{"formula": "β-tin(II) telluride", "xc": "GGA-PBEsol", "lattice parameter along the a axis [Å]": 6.279, "crystal density [g/cm³]": 6.607, "average nearest-neighbor distance [Å]": 3.140, "average distance d_avg from Sn to the 6 nearest atoms [Å]": 3.140, "lab value": "a = 6.305 Å (powder XRD), density 6.44 g/cm³"}
{"formula": "Mo3InSe3", "sg": "#176", "xc": "DFT-LDA", "lattice parameter along the a axis [Å]": 8.629, "c-axis lattice parameter [Å]": 4.455, "crystal density [g/cm³]": 7.395, "average nearest-neighbor distance [Å]": 2.672, "min. internuclear distance [Å]": 2.574, "lab value": "a = 8.851 Å"}
{"formula": "InAlSb2", "sg": "R3m", "xc": "r²SCAN", "lattice parameter along the a axis [Å]": 4.499, "c-axis lattice parameter [Å]": 22.06}
{"formula": "TiMoN2", "sg": "P3m1", "xc": "r²SCAN", "lattice parameter along the a axis [Å]": 2.870, "c-axis lattice parameter [Å]": 11.08}
{"formula": "CuPt-type In0.5Ga0.5P", "xc": "GGA-PBE", "lattice parameter along the a axis [Å]": 4.053, "c-axis lattice parameter [Å]": 19.93}
{"formula": "tetragonal zirconium dioxide", "case": "bismuth-for-zirconium substitution (Bi_Zr), sublattice concentration 1/8", "xc": "GGA-PBE", "lattice parameter along the a axis [Å]": 3.655, "c-axis lattice parameter [Å]": 5.352, "average distance from the dopant site to its 4 nearest neighbors [Å]": 2.223, "atomic volume change ΔΩ/Ω_0 [%]": 3.192}
{"formula": "ordered Mg0.875Zn0.125O", "sg": "#10", "xc": "r²SCAN", "lattice parameter along the a axis [Å]": 5.150, "b [Å]": 2.975, "c-axis lattice parameter [Å]": 9.862}
{"formula": "Al2NP", "sg": "#160", "xc": "GGA-PBEsol", "lattice parameter along the a axis [Å]": 3.445, "c-axis lattice parameter [Å]": 17.44}